Calculated properties

[DFT (r2SCAN)] monoclinic Ga2Al10AsP7Sb4 in Cm: atomic volume = 23 A^3/atom
[PET-MAD-S 1.6+D3(BJ) (machine-learned potential)] triclinic C6H11NO2 in P-1, uniaxial strain ε = +1% along [010]: atomic volume = 8 A^3/atom; vs measured: unstrained C6H11NO2 (P-1): volume = 8.07 Å³/atom (293 K, diffraction)
[DFT (LDA)] ZnTe in P63/mmc: atomic volume = 27 A^3/atom; vs measured: ZnTe (F-43m): volume = 28.08 Å³/atom (diffraction)
[DFT (r2SCAN)] tetragonal europium disilicide in I41/amd: atomic volume = 21 A^3/atom; vs measured: EuSi2 (P6/mmm): volume = 21.24 Å³/atom (diffraction)
[PET-MAD-S 1.6 (machine-learned potential)] trigonal Zn2BeCd3Se6 in P3m1: atomic volume = 25 A^3/atom
[MS0] hexagonal Be2Hf in P6/mmm, uniaxial strain ε = +2.25% along [11-20]: atomic volume = 13 A^3/atom
[DFT (r2SCAN)] Al5Ga3P4As4 in Cm: atomic volume = 22 A^3/atom
[DFT (PBEsol)] PdInF6 in P-1, -2.4% uniaxial strain along [100]: atomic volume = 14 A^3/atom